In2Ga2AlAs5 [R3m], R3m order with 29% unlike pairs by MACE-MPA-0 (machine-learned potential) → total energy minus that of the R3m configuration in which 43% of pairs are unlike 1.505 meV atom⁻¹
YInAlN3 [Amm2, orthorhombic] by HSE06 → calculated bandgap 1.07 eV
MnCo3Ni [R3m, rhombohedral] by r2SCAN → calculated bandgap 0.00 eV
C15 TaV2 [Fd-3m] by PBE → cell volume per atom 15.2 Å³ per atom [experiment: volume 15.29 Å³/atom (diffraction)]
WO3 [Pm-3m], +1% uniaxial strain along [001] by PBEsol → frequency of the lowest Γ-point optical mode (negative values denote imaginary frequencies) -309.8 cm⁻¹
Hf4WC5 [R-3m], +0.5% biaxial strain in the (0001) plane by PBEsol → density of states N(E) averaged over approximately E_F ± 0.2 eV 0.206 states/eV per atom, strain energy per atom 1.071 meV atom⁻¹, average in-plane stress (tensile positive) 2.764 GPa
Ca2CuSbO4 [P4/mmm, tetragonal], at 15 GPa by MACE-MPA-0 (machine-learned potential) → cell volume per atom 12.2 Å³ per atom
Hf2Ru2VN5 [I4/mmm] by LAK → magnetic moment per atom 0.12 Bohr magnetons per atom